Calculated properties

PBE gives Al₂As₂CoFe in R3̄m a net magnetic moment μ of 0.06 μ_B/atom. LDA (VWN) predicts that Fe7CoNi6 in P4/mmm (+2.4% uniaxial strain along [001]) has a net magnetic moment μ of 1.53 μ_B/atom. r2SCAN+rVV10 gives Pt₂ReS₈Sn in Cm a net magnetic moment μ of 0.22 μ_B/atom. PBE predicts that Co₂NiPdPt₂ in C2/m (+1% biaxial strain in the (001) plane, other dimensions held) has a net magnetic moment μ of 0.94 μ_B/atom. PBE+U predicts that CoCuF₅ in Pnma has a net magnetic moment μ of 0.00 μ_B/atom. PBEsol gives O₆Pb₂ReZn in Fm3̄m (on the lattice of Ba2ZnReO6) a net magnetic moment μ of 0.00 μ_B/atom. PBE gives ReS₂Se₂W in P6̄m2 a net magnetic moment μ of 0.09 μ_B/atom. PBEsol predicts that LaTiO₃ (lanthanum titanium trioxide) in P3m1 (on the lattice of LaLuO3) has a net magnetic moment μ of 0.20 μ_B/atom. In experiments on unstrained LaTiO3 (phase not stated), the saturation moment per atom is 0.0014 μB (polycrystal, 4.2 K, weak ferromagnet, approximate value). PBE predicts that AlCuNiTi in P4mm (+2.4% biaxial strain in the (001) plane, other dimensions held) (remark: doubtful) has a net magnetic moment μ of 0.13 μ_B/atom. PBE gives Mn₄Ni₃Pd in Im3̄m (at 4 GPa) a net magnetic moment μ of 0.00 μ_B/atom. PBEsol predicts that Ti4CrAlN2 in P-6m2 (-0.5% uniaxial strain along [0001]) has a net magnetic moment μ of 0.28 μ_B/atom. LDA gives CFeO₂Sr in P4/mmm a net magnetic moment μ of 0.33 μ_B/atom. PBEsol gives gamma′-Fe₃NNi (on the lattice of Fe3PdN) a net magnetic moment μ of 1.61 μ_B/atom. Measurements on unstrained Fe3NNi (Pm-3m) find a saturation moment per atom of 1.43 μB (powder). r2SCAN gives Fe2Ni4GeSi in P4/mmm a net magnetic moment μ of 0.90 μ_B/atom. PBEsol gives cubic LaFeO3 in Pm-3m (at 2 GPa) a net magnetic moment μ of 0.64 μ_B/atom. In experiments on LaFeO3 (orthorhombic perovskite, Pnma) at ambient pressure, the saturation moment per atom is 0.0088 μB (single crystal, in a saturating field, weak ferromagnetic moment of canted antiferromagnet). revPBE gives B2 NiMn in Pm-3m a net magnetic moment μ of 2.17 μ_B/atom. PBE+U gives CFe₁₇Gd₂ in C2/m a net magnetic moment μ of 1.17 μ_B/atom. PBE+U predicts that Ir₂O₈RuV in Cmm2 has a net magnetic moment μ of 0.02 μ_B/atom. PBEsol predicts that MnRh in Pm3̄m has a net magnetic moment μ of 2.03 μ_B/atom. PBE+D3(BJ) predicts that PtTe₄Ti in P2/m (at 2 GPa) has a net magnetic moment μ of 0.03 μ_B/atom. PBE gives AlCr₂Se₆Ta in R3 a net magnetic moment μ of 0.44 μ_B/atom. PBEsol predicts that CoFe₂Pd in P4/mmm has a net magnetic moment μ of 1.89 μ_B/atom. PBE+U predicts that NaNi₂O₄Sb in P4/nmm has a net magnetic moment μ of 0.50 μ_B/atom. WC predicts that NiSe in F-43m (on the lattice of CuSe) has a net magnetic moment μ of 0.00 μ_B/atom.